Calculated properties

At the r2SCAN+U level, Li2CaTiO4 (Pmn2_1, #31) shows a calculated smallest direct gap of 5.43 eV.
Experimentally, Cs2Te (Pnma) has a band gap of 3.3 eV. According to PBE, caesium telluride (I4_1/amd, #141) has a calculated smallest direct gap of 1.23 eV.
At the r²SCAN level, Na2Mn3Cl8 (R-3m, #166) shows a calculated smallest direct gap of 3.31 eV.
At the r²SCAN level, TlCaCl3 (Pm-3m) shows a calculated smallest direct gap of 4.81 eV.
According to HSE06, lithium sodium carbonate (P-6, #174) has a calculated smallest direct gap of 6.47 eV, a mass density of 2.28 g cm⁻³ and a decomposition energy (negative if stable) of -7 meV/atom.
At the r2SCANh level, CsTlO2 (R-3m) shows a calculated smallest direct gap of 2.25 eV, a mass density of 8.48 g cm⁻³ and a decomposition energy (negative if stable) of 34 meV/atom.
At the r²SCAN level, GdAgCuI5 (P-1) shows a calculated smallest direct gap of 1.60 eV.
According to r2SCANh, Li2YScO4 (I-4m2, #119) has a calculated smallest direct gap of 5.78 eV and a mass density of 3.86 g cm⁻³.
According to HSE06, HgCdSe2 (Pna2_1, #33) has a calculated smallest direct gap of 0.72 eV.
At the r2SCAN+rVV10 level, KF·5H2O (P1, #1) (ISPIN = 1) shows a calculated smallest direct gap of 6.31 eV.
According to HSE06, GaAl2BO6 (Pmn21) has a calculated smallest direct gap of 6.58 eV.
According to r²SCAN, Ba2LaNbO6 (R-3, #148) has a calculated smallest direct gap of 3.73 eV.
At the PBE0 level, Rb2LiTlF6 (Fm-3m, #225) shows a calculated smallest direct gap of 6.33 eV and a mass density of 5.24 g cm⁻³.
At the HSE06 level, OsBi4I2 (I4/m) shows a calculated smallest direct gap of 1.15 eV.
According to HSE06, CoAsO4 (P3_121, #152) has a calculated smallest direct gap of 3.12 eV and a mass density of 3.68 g cm⁻³.
At the HSE06 level, potassium hexachlorotantalate(V) (I-4, #82) shows a calculated smallest direct gap of 3.97 eV.
At the HSE06 level, brownmillerite dicalcium aluminate shows a calculated smallest direct gap of 5.30 eV.
At the PBE level, LiBeSb (P6_3mc, #186) shows a calculated smallest direct gap of 1.28 eV.
At the HSE06 level, K2PdS2 (Immm, #71) shows a calculated smallest direct gap of 2.79 eV.
At the HSE06 level, Li4SiO3(O2) (P2_1/m, #11) shows a calculated smallest direct gap of 6.18 eV.
According to r2SCANh, AgZn2InS4 (I-4, #82) has a calculated smallest direct gap of 2.09 eV, a mass density of 4.58 g cm⁻³ and a decomposition energy (negative if stable) of 13 meV/atom.
At the HSE06 level, Ba2RhNbO6 (P4/mmm) shows a calculated smallest direct gap of 1.97 eV.
According to HSEsol, BaZnGe2Se6 (P31) (no spin) has a calculated smallest direct gap of 2.30 eV and a mass density of 5.21 g cm⁻³.
According to HSE06, CuPS (Pnma, #62) has a calculated smallest direct gap of 0.73 eV.
Experimentally, Li2GeO3 (Cmc21) has an optical gap of 6.0 eV. According to HSE06, lithium metagermanate (Cmc2_1, #36) has a calculated smallest direct gap of 5.74 eV.
According to HSE06, Mn5Se2S3 (R3m, #160) has a calculated smallest direct gap of 3.09 eV and a mass density of 3.73 g cm⁻³.
In the lab, KNbO3 (Amm2) shows a density of 4.64 g/cm³ (298 K). At the r2SCANh level, rhombohedral potassium niobium oxide (R3m, #160) shows a calculated smallest direct gap of 4.51 eV, a mass density of 4.63 g cm⁻³ and a decomposition energy (negative if stable) of -94 meV/atom.
According to PBE, ThHf2O6 (P4_2/mnm, #136) has a calculated smallest direct gap of 4.17 eV.
In experiments on K2SnBr6 (phase not stated), the density is 3.78 g/cm³. At the HSEsol level, cubic potassium hexabromostannate shows a calculated smallest direct gap of 2.27 eV, a mass density of 3.86 g cm⁻³ and a decomposition energy (negative if stable) of 15 meV/atom.
At the HSE06 level, SrPdZrSe3 (Cmcm) shows a calculated smallest direct gap of 0.25 eV.
According to PBE, ZnWO4 (P2/c) has a calculated smallest direct gap of 2.92 eV.
According to HSE06, Th3O4NH (P3m1, #156) has a calculated smallest direct gap of 4.17 eV.